GaSnTe2 [P4/mmm] was studied in DFT (LDA) (remark: doubtful: it includes the strain energy of another functional's geometry), where its formation energy per atom equals -0.2 eV atom⁻¹.
Within MACE-MPA-0 (machine-learned potential), Na12In2CuAgO8 [Amm2] is found to have a formation energy per atom of -1.2 eV atom⁻¹.
Within rSCAN, a 2D slab of SnGeSeTe (-0.8% in-plane uniaxial strain perpendicular to the shortest lattice vector) (remark: doubtful) is found to have a conduction band minimum below the vacuum level of 3.2 eV.
ZrCoSb [F-43m] (in the unit cell of ZrCoBi) was studied in DFT-PBE (remark: without LO-TO splitting), where its highest Γ-point phonon frequency equals 202 1/cm.
Within DFT-r2SCAN, D022 VAl3 [I4/mmm] (+1.2% biaxial strain in the (001) plane) is found to have a theoretical bandgap energy of 0.0 eV.
Within r2SCAN+D3(BJ), a 2D slab of SnSiS2Se2 (+3% in-plane biaxial strain) is found to have a theoretical bandgap energy of 0.6 eV.
Within DFT-PBE, InGa2Al3P6 [Pm] (+1% biaxial strain in the (010) plane) is found to have a reciprocal of the direction-averaged inverse hole effective mass of 0.315 m₀.
Within EAM (force field), Ni9Pt2Pd [P4/mmm] is found to have a polycrystalline shear modulus in the Voigt-Reuss-Hill approximation of 68.47 GPa, an aggregate Young's modulus Y (VRH) of 184.1 GPa, an elastic modulus C11 of 249.1 GPa, an elastic modulus C12 of 172.1 GPa, an elastic modulus C13 of 171.0 GPa and an elastic modulus C33 of 246.1 GPa.
ZrVS2Se2 [Pm] (uniaxially strained by +1% along [001]) was studied in PBE+D3(BJ), where its cell volume per atom equals 20 Å^3/atom.
A 2D slab of Sn3MgO4 was studied in DFT-PBEsol (remark: doubtful), where its b-axis length equals 7.481 angstrom.
Na3SbSeS3 [R3m] (-1.5% biaxial strain parallel to (0001)) was studied in DFT-PBE, where its reciprocal of the direction-averaged inverse hole effective mass equals 0.958 m₀, its strain energy per atom equals 1.209 meV/atom and its mean in-plane normal stress in the tension-positive convention equals -0.534 GPa.
Within DFT (LDA), ScGa2PO7 [Cm] (uniaxially strained by +0.75% along [010]) is found to have a conduction-band effective mass of 0.47 m₀.
ZnCdSeTe [Pmm2] (uniaxially strained by +1% along [010]) was studied in DFT-PBEsol, where its longest Se bond length in the first coordination shell equals 2.643 angstrom and its mean lateral strain ε_lat equals -0.323 %.
Within DFT-PBE, Pb2ZrNbO6 [Fm-3m] (+2.4% biaxial strain in the (001) plane, other dimensions held) is found to have a DOS within ~0.2 eV of EF of 0.376 states/eV per atom.
rutile MnF2 [P42/mnm] was studied in DFT-PBEsol, where its cell volume per atom equals 13 Å^3/atom. Experimentally, it has a volume of 13.10 Å³/atom (diffraction).
Within DFT-PBE, SnGe3Si2N8 [Pm] is found to have a conduction-band effective mass of 0.29 m₀.